DFT results

CaFe2PAs [I4mm, no. 107]; PET-OMat-S (machine-learned potential); lowest zone-center optical phonon frequency (negative if imaginary) 173.0 cm-1
TiGeO4 [Cmmm], (010) surface, 9.6 Å film; MACE-MPA-0 (machine-learned potential); surface energy σ 0.94 J m-2
HfZr3O8 [Amm2], neutral Zr interstitial, 24-atom cell; GGA-PBE; calculated largest Eg near the Fermi energy 2.061 eV; calculated gap between the highest occupied and lowest unoccupied levels 1.020 eV
tungsten molybdenum sulfide (WMoS4) [C2/m, no. 12], freestanding sheet, 2 layers; DFT-LDA; calculated min. direct gap 1.625 eV [lab value: bulk WMoS4 (alloy, P63/mmc): smallest direct gap 1.85 eV (photoluminescence)]
Sc2Sb2Se3Te3 [Pm, no. 6]; GGA-PBE; density ρ 5.077 g/cm3; average nearest-neighbor distance ⟨dNN⟩ 2.797 Å; a-axis lattice constant 7.142 Å; b 4.071 Å; c-axis lattice parameter 11.01 Å; lattice parameter β (conventional cell) 103.1 °
Ga2AlAs3 [Imm2], (100) surface, 10.1 Å film; GGA-PBEsol; ionisation energy 5.09 eV
tungsten molybdenum oxide (WMoO6) [Amm2, no. 38], neutral interstitial H, 32-atom cell, from the pure elements; GGA-PBE (remark: doubtful: it includes the strain energy of another functional's geometry); defect formation energy 0.36 eV
tungsten titanium carbide (WTi3C4) [R-3m, no. 166], B-on-C substitution (next to 3 Ti and 3 W), 1 in 16; GGA-PBEsol; electronic DOS in a window of about ±0.4 eV centered on the Fermi energy 0.273 states/eV per atom
FeSi-type PtAl, (001)-oriented surface, 4.9 Å film; GGA-PBEsol; work function Φ 4.79 eV
EuGe2-type barium silicide, (11-20)-oriented surface, 10.2 Å film; GGA-PBEsol; electronic DOS in a window of about ±0.2 eV centered on the Fermi energy 0.328 states/eV per atom
titanium(III) oxybromide [Pmmn, no. 59], freestanding sheet, 2 layers; r²SCAN; work function Φ 4.87 eV
scandium indium aluminum oxide (ScIn2AlO6) [R3, no. 146]; SevenNet-l3i5 (machine-learned potential); c44 74.70 GPa; VRH Poisson's ratio 0.299; isotropic aggregate VP 6.858 km s⁻¹; transverse elastic wave velocity in the polycrystal 3.674 km s⁻¹; elastic-constant Debye temperature TD 539.5 K
Pt-Pd compound PtPd2 [I4/mmm, no. 139], (001)-oriented surface, 11.9 Å film; PW91 (remark: doubtful: it includes the strain energy of another functional's geometry); surface energy σ 1.53 J m-2
wurtzite aluminium nitride, (10-10)-oriented surface, 13.5 Å film; HSE06@PBE; calculated band gap Eg 4.01 eV [lab value: bulk AlN (adamantine, P63mc): band gap 6.2 eV (300 K)]
scandium indium nitride (Sc3In2N5) [Immm, no. 71], (010)-oriented surface, 4.5 Å film; r²SCAN; ionisation energy 4.03 eV
tantalum niobium nitride (TaNbN2) [P-6m2, no. 187], (11-20)-oriented surface, 5.9 Å film; GGA-PBE; work function Φ 3.94 eV
Ti-W compound TiW2 [Cmmm, no. 65], (010)-oriented surface, 6.7 Å film; r²SCAN; work function Φ 4.70 eV
Tl-Ag compound Tl3Ag [Fm-3m, no. 225]; PBE+D3(BJ); largest normal-mode wavenumber at the simulation cell's Brillouin-zone center 74.93 cm-1
indium(II) selenide, freestanding sheet; GGA-PBE; electron affinity (EA) 4.21 eV
HfSiC2 [R3m], (11-20) surface, 8.2 Å film; HSE06@PBE; ionisation energy 4.18 eV
HfTiSi2 [P21/m]; WC (remark: doubtful: it includes the strain energy of another functional's geometry); heat of formation -0.85 eV atom⁻¹
Pt-Sn compound PtSn4 [Ccce, no. 68], (110)-oriented surface, 8.4 Å film; WC (remark: doubtful: it includes the strain energy of another functional's geometry); surface energy σ 0.69 J m-2
In2SeS [R3m, no. 160], freestanding sheet, 3 layers; PBE0@PBE; calculated min. direct gap 2.185 eV
hafnium(IV) oxide [Pbca, no. 61], P-on-O substitution (4-fold site), 1 in 32; r²SCAN (remark: doubtful); substitution energy 9.50 eV